Simulation summary

Within DFT (PBEsol), Mg-doped wurtzite ZnO with Mg on 66.7% of cation sites ((0001) film at -2% biaxial strain, one quasi-random Mg32Zn16O48 cell) (remark: not checked against measurements) is found to have a lattice constant a of 3.202 Å and a lattice constant c of 5.238 Å. rock salt-type Al₀.₆₇Sc₀.₃₃N:Gd (4.17% of cations) (stress-free, one quasi-random Al30Sc16Gd2N48 cell) was studied in r2SCAN meta-GGA (remark: not checked against measurements), where its lattice constant a equals 4.271 Å. L10 VRh was studied in r2SCAN meta-GGA (remark: the lattice has imaginary phonons at 295 K in one or more functionals), where its lattice constant a equals 2.718 Å and its lattice constant c equals 3.628 Å. Measurements on VRh (P4/mmm) find a = 2.749, c = 3.595 Å (diffraction). Within DFT (PBEsol), perovskite BaTiO3 ((111) film at +2% biaxial strain, space group Cm, pseudocubic axes a ≤ b ≤ c) (remark: not checked against measurements) is found to have a lattice constant a of 4.022 Å, a lattice constant b of 4.042 Å, a lattice constant c of 4.042 Å, a volume per formula unit of 65.68 Å³, a mean bond angle at the anions that join octahedra of 170.4 degrees and a largest deviation of a cell angle from 90° of 1.1 degrees. Within r²SCAN+rVV10, an anatase cell of 8 TiO₂ units in which scandium replaces 1 of the titanium atoms and chlorine replaces 1 of the oxygen atoms (lowest arrangement found, stress-free, space group P1, the ideal anatase cell's axes a ≤ b) (remark: not checked against measurements; functionals give different space groups) is found to have a lattice constant a of 3.807 Å, a lattice constant b of 3.894 Å, a lattice constant c of 9.662 Å, a volume per formula unit of 35.81 Å³ and a largest deviation of a cell angle from 90° of 0.9 degrees. Within r²SCAN+rVV10, a (111)-oriented SrTiO₃/BaTiO₃ perovskite superlattice (3 and 1 cation planes in turn, stress-free, space group Cm, pseudocubic axes a ≤ b ≤ c) (remark: not checked against measurements) is found to have a lattice constant a of 3.923 Å, a lattice constant b of 3.924 Å, a lattice constant c of 3.926 Å, a volume per formula unit of 60.44 Å³, a mean bond angle at the anions that join octahedra of 175.3 degrees and a largest deviation of a cell angle from 90° of 0.1 degrees. Gd-doped zinc-blende Al₀.₆₇Sc₀.₃₃N (16.7% of cations replaced) (stress-free, one quasi-random Al24Sc16Gd8N48 cell) was studied in r2SCAN meta-GGA (remark: not checked against measurements), where its lattice constant a equals 4.692 Å. Within DFT-LDA, Gd-doped zinc-blende AlN (33.3% of cations replaced) (stress-free, one quasi-random Al32Gd16N48 cell) (remark: not checked against measurements) is found to have a lattice constant a of 4.631 Å. Dy-doped zinc-blende AlN (16.7% of cations replaced) (stress-free, one quasi-random Al40Dy8N48 cell) was studied in DFT-LDA (remark: not checked against measurements), where its lattice constant a equals 4.479 Å. Within r2SCAN meta-GGA, nickel monosilicide (Pmmn, No. 59) (axes a < b < c) is found to have a lattice constant a of 2.952 Å, a lattice constant b of 3.283 Å and a lattice constant c of 4.669 Å. In experiments on NiSi (Pmmn), a = 3.027 Å (powder XRD, on the paper's own axes). PdCd (P4/mmm, No. 123) was studied in RPBE, where its lattice constant a equals 3.101 Å and its lattice constant c equals 3.761 Å. Experimentally, it has a = 3.028, c = 3.631 Å (diffraction). AlN in the NaCl (B1) structure containing 8.33% zinc and 8.33% hafnium on the metal sites (stress-free, one quasi-random Al40Zn4Hf4N48 cell) was studied in r²SCAN+rVV10 (remark: not checked against measurements), where its lattice constant a equals 4.120 Å. Ba-alloyed SrTiO₃ perovskite with 1 Ba on the Sr sublattice per 4 formula units ((001) film clamped to the lattice of SrRuO3, space group Pm, pseudocubic axes a ≤ b) was studied in r²SCAN+rVV10 (remark: not checked against measurements; for one orientation of the dopants), where its lattice constant a equals 3.910 Å, its lattice constant b equals 3.910 Å, its lattice constant c equals 3.942 Å, its volume per formula unit equals 60.25 Å³ and its mean bond angle at the anions that join octahedra equals 176.0 degrees. Within DFT-LDA, rutile-type TiO₂ with 2 Hf substituted for Ti per 8 formula units (one quasi-random cell, stress-free, space group P1, the ideal rutile cell's axes a ≤ b) (remark: not checked against measurements) is found to have a lattice constant a of 4.618 Å, a lattice constant b of 4.620 Å, a lattice constant c of 2.988 Å, a volume per formula unit of 31.88 Å³ and a largest deviation of a cell angle from 90° of 0.1 degrees. ZrO₂:Ga (Pca2₁, 6.25% cation-site substitution, 1.56% of O sites vacant for charge balance) ((001) film at -1% biaxial strain, one quasi-random Zr30Ga2O63 cell) was studied in DFT-LDA (remark: not checked against measurements), where its lattice constant a equals 5.145 Å, its lattice constant b equals 4.957 Å and its lattice constant c equals 5.062 Å. Within HSE06 hybrid DFT, defective WZ GaN ([V_cation] = 4.17% of cation sites, [V_N] = 4.17% of N sites, mutually compensating) (stress-free, Ga46N46 cell) is found to have a lattice constant a of 3.198 Å and a lattice constant c of 5.205 Å. Within r2SCAN meta-GGA, layered hexagonal AlN alloyed with Gd (16.7% of the cation sublattice), flat layers imposed (clamped to the wurtzite phase's (0001) plane at -2% biaxial strain, one quasi-random Al40Gd8N48 cell) (remark: not checked against measurements) is found to have a lattice constant a of 3.168 Å and a lattice constant c of 5.298 Å. Within DFT-LDA, the polar o-phase of ZrO₂ (Pca2₁) ((001) film at +2% biaxial strain) (remark: not checked against measurements) is found to have a lattice constant a of 5.318 Å, a lattice constant b of 5.117 Å and a lattice constant c of 4.964 Å. anatase-phase TiO₂ in which 1 Ba and 2 Ta replace Ti atoms in a cell of 8 formula units (lowest arrangement found, stress-free, space group P2, the ideal anatase cell's axes a ≤ b) was studied in DFT-LDA (remark: not checked against measurements), where its lattice constant a equals 3.789 Å, its lattice constant b equals 3.789 Å, its lattice constant c equals 10.846 Å, its volume per formula unit equals 38.93 Å³ and its largest deviation of a cell angle from 90° equals 0.3 degrees. layered hexagonal AlN alloyed with Lu (50% of the cation sublattice), flat layers imposed (stress-free, one quasi-random Al24Lu24N48 cell) was studied in DFT-LDA (remark: not checked against measurements), where its lattice constant a equals 3.554 Å and its lattice constant c equals 4.485 Å. rock salt AlN with Zn on 25% of the cation sites and W on 8.33% of the cation sites (stress-free, one quasi-random Al32Zn12W4N48 cell) was studied in DFT-LDA (remark: not checked against measurements), where its lattice constant a equals 4.116 Å. Within r2SCAN meta-GGA, Lu₅Si₃C (P6₃/mcm, No. 193) is found to have a lattice constant a of 8.192 Å and a lattice constant c of 6.204 Å. rutile-type TiO₂ with 1 Sn substituted for Ti per 8 formula units ((001) film at 0% biaxial strain, space group C2/m, the ideal rutile cell's axes a ≤ b) was studied in DFT (PBEsol) (remark: not checked against measurements), where its lattice constant a equals 4.623 Å, its lattice constant b equals 4.623 Å, its lattice constant c equals 2.974 Å, its volume per formula unit equals 31.77 Å³ and its largest deviation of a cell angle from 90° equals 0.3 degrees. Within r2SCAN meta-GGA, a random zinc-blende Zn0.667Be0.333Se alloy is found to have a lattice constant a of 5.497 Å, a mean Be-Se bond length of 2.271 Å and a mean Se-Zn bond length of 2.440 Å. wurtzite AlN with Mg on 8.33% of the cation sites and Si on 8.33% of the cation sites ((0001) film at -2% biaxial strain, one quasi-random Al40Mg4Si4N48 cell) was studied in r²SCAN+rVV10 (remark: not checked against measurements), where its lattice constant a equals 3.047 Å and its lattice constant c equals 5.039 Å. Within DFT (PBEsol), Hf₀.₅Zr₀.₅O₂:La (Pca2₁, 6.25% cation-site substitution, 1.56% of O sites vacant for charge balance) ((111) film at +1% biaxial strain, one quasi-random Hf15Zr15La2O63 cell) (remark: not checked against measurements) is found to have a lattice constant a of 5.289 Å, a lattice constant b of 5.082 Å and a lattice constant c of 5.120 Å. Within r²SCAN+rVV10, nonpolar layered hexagonal GaN in which the layers are held flat and scandium substitutes for 25% of the cations by filling neighboring basal layers in sequence (stress-free, Ga36Sc12N48 cell) is found to have a lattice constant a of 3.450 Å and a lattice constant c of 4.465 Å. Within r2SCAN meta-GGA, B-doped wurtzite Al₀.₆₇Sc₀.₃₃N with B on 12.5% of cation sites (stress-free, one quasi-random Al26Sc16B6N48 cell) (remark: not checked against measurements) is found to have a lattice constant a of 3.241 Å and a lattice constant c of 4.913 Å. Sc-doped wurtzite GaN with Sc on 41.7% of cation sites ((0001) film at +1% biaxial strain, one quasi-random Ga28Sc20N48 cell) was studied in DFT-LDA (remark: not checked against measurements), where its lattice constant a equals 3.336 Å and its lattice constant c equals 5.049 Å. HfO₂:Cr (Pca2₁, 6.25% cation-site substitution, 1.56% of O sites vacant for charge balance) (stress-free, one quasi-random Hf30Cr2O63 cell) was studied in r²SCAN+rVV10 (remark: not checked against measurements), where its lattice constant a equals 5.223 Å, its lattice constant b equals 5.010 Å and its lattice constant c equals 5.028 Å. YAgSn (P63mc) was studied in r2SCAN meta-GGA, where its lattice constant a equals 4.706 Å and its lattice constant c equals 7.445 Å. In the lab, it shows a = 4.683, c = 7.372 Å (polycrystal, X-ray diffraction). Within HSE06 hybrid DFT, ferroelectric HfO₂ (space group Pca2_1) with yttrium on 12.5% of the cation sites filling contiguous a-normal cation layers in succession and compensated by vacancies on 3.12% of the oxygen sites (stress-free, Hf28Y4O62 cell) (remark: not checked against measurements) is found to have a lattice constant a of 5.250 Å, a lattice constant b of 5.088 Å and a lattice constant c of 5.104 Å.